DFT results

* SnSe₂ (tin selenide), 2D form, biaxial in-plane strain ε = -1.5%: GGA-PBEsol (remark: without LO-TO splitting) highest phonon wavenumber at q = 0 (without LO–TO splitting) 267 cm⁻¹
* HfZr2TiS8 (Pmm2): SCAN magnetic moment per atom 0.01 μB per atom
* tetragonal CaN₂ (calcium nitride) (I4/mmm): GGA-PBE a-axis lattice constant 3.620 Å, lattice parameter c 5.973 Å, calculated density 2.889 g/cm^3, mean distance to the closest neighbouring atom 1.624 Å; vs measured: a = 3.575, c = 5.984 Å (298 K, powder X-ray diffraction)
* monoclinic In₃Ga₃S₂Se₄ (Cm), under uniaxial strain of -3% in the [100] direction: rev-vdW-DF2 computed minimum direct energy gap 0.296 eV
* orthorhombic NbVN₂ (niobium vanadium nitride) (Pmma), +1.5% biaxial strain parallel to (010): MACE-MPA-0 (machine-learned potential) strain-induced change in total energy 6.539 meV per atom, mean in-plane normal stress in the tension-positive convention 7.009 GPa
* orthorhombic GeSe₂ (Ibam): r²SCAN+D3(BJ) electron effective mass m* 0.48 mₑ
* hcp Ru, under 2 GPa pressure: WC (remark: without LO-TO splitting) highest phonon wavenumber at q = 0 (without LO–TO splitting) 275 cm⁻¹
* hexagonal Fe₆PbCSn₃ (P6₃/mmc): GGA-PBE E_f 0.09 eV/atom
* SrCdO2 (R-3m): GGA-PBE Voigt–Reuss–Hill shear modulus 31.62 GPa, Hill Young's modulus E_H 85.65 GPa, elastic modulus C11 157.3 GPa, elastic modulus C12 82.97 GPa, elastic modulus C13 62.86 GPa
* monoclinic Zn₃In₂Si₃N₈ (Pm), under uniaxial strain of -1% in the [100] direction: GGA-PBEsol electron effective mass m* 0.22 mₑ
* tetragonal Ti₈N₅ (titanium nitride) (P4̄m2): GGA-PBEsol mean atomic volume 11.3 Å3/atom
* trigonal Ti₂C (R3̄m), -1.5% biaxial strain parallel to (101̄0): GFN1-xTB (tight binding) mean atomic volume 12.5 Å3/atom
* hexagonal MgTiNi intermetallic (P6₂22): GGA-PBE E_f -0.17 eV/atom
* tetragonal Ti₂MnFe intermetallic (P4/mmm), (001) in-plane biaxial strain of +2.25%, no out-of-plane cell relaxation: LDA (VWN) magnetic moment per atom 0.11 μB per atom
* Sr2ZrSnO6 (P4/mmm): MACE-MPA-0 (machine-learned potential) mean atomic volume 14.3 Å3/atom
* monoclinic GaAlB₂N₄ (Cm), under uniaxial strain of +1.5% in the [001] direction: GGA-PBEsol strain-induced change in total energy 2.688 meV per atom, σ_uniaxial (tensile > 0) 7.119 GPa
* SnHfS3 (Pnma), -3% uniaxial strain along [010], other dimensions held: GGA-PBEsol mean distance to the closest neighbouring atom 2.530 Å, shortest bond length from Hf to its first coordination sphere 2.504 Å, longest Hf–neighbour distance in the first coordination sphere 2.546 Å
* eta-Cu₂In (P6₃/mmc): r²SCAN mean atomic volume 14.9 Å3/atom
* trigonal Cd₃ZnSe₄ (cadmium zinc selenide) (P3m1): HSE06@PBE computed bandgap 1.35 eV
* rhombohedral In₄PAs₃ (R3m), +4.5% biaxial strain parallel to (0001): GGA-PBEsol a-axis lattice constant 4.462 Å, lattice parameter c 40.75 Å, calculated density 5.070 g/cm^3, mean distance to the closest neighbouring atom 2.622 Å, shortest bond length from In to its first coordination sphere 2.558 Å, longest In–neighbour distance in the first coordination sphere 2.697 Å
* trigonal Mg₃P₂ (magnesium phosphide) (P3̄m1), (0001) in-plane biaxial strain of +1%, no out-of-plane cell relaxation: GGA-PBEsol (remark: without LO-TO splitting) highest phonon wavenumber at q = 0 (without LO–TO splitting) 326 cm⁻¹
* SrNi2Si2O8 (P-3m1): PBE+U E_f -2.26 eV/atom
* hexagonal Li₂AgP (lithium silver phosphide) (P6₃/mmc), under 1.5 GPa pressure: r²SCAN a-axis lattice constant 4.303 Å, lattice parameter c 7.522 Å, calculated density 4.205 g/cm^3, mean distance to the closest neighbouring atom 2.492 Å, shortest bond length from Ag to its first coordination sphere 2.484 Å, longest Ag–neighbour distance in the first coordination sphere 2.786 Å
* monoclinic BaLa₃Cr₄O₁₂ (barium lanthanum chromium oxide) (Pm): r²SCAN largest local spin magnetic moment μ_spin 2.720 Bohr magnetons
* hexagonal AgAl₄ intermetallic (P6̄m2), +2% biaxial strain parallel to (112̄0): revPBE DOS near E_F (about ±0.2 eV) 0.359 states/eV per atom
* orthorhombic VZr₂CN₂ (Immm): GGA-PBE E_f -1.19 eV/atom
* monoclinic ScTaPb₂Ge₂ (scandium tantalum lead germanide) (C2): MS2 DOS near E_F (about ±0.2 eV) 0.446 states/eV per atom
* Co3O4 (Fd-3m), +0.8% biaxial strain in the (111) plane: PW91 magnetic moment per atom 0.00 μB per atom
* CrPSe₄, 2D form, biaxial in-plane strain ε = +6%: GGA-PBEsol ionization potential (IP) 5.52 eV
* MgCd2ZnS4 (Cm): HSE06@PBE computed bandgap 2.63 eV
* FeCoNi2 (Pmm2): EAM (force field) Voigt–Reuss–Hill shear modulus 63.63 GPa, Hill Young's modulus E_H 168.6 GPa, Poisson's ratio (Voigt–Reuss–Hill average) 0.325, longitudinal acoustic velocity (polycrystalline average) 5.324 km s⁻¹, transverse acoustic velocity v_T in polycrystalline form 2.713 km s⁻¹, θ_D^el 405.2 K
* tetragonal Pb₂Zr₂Ni₃O₈ (lead zirconium nickel oxide) (I4/mmm): GGA-PBEsol E_f -1.67 eV/atom